Calculated properties

## wurtzite indium(III) antimonide
AM05 results
volume: 34.9 Å³/atom
observed: InSb (F-43m): volume 33.85 Å³/atom (diffraction)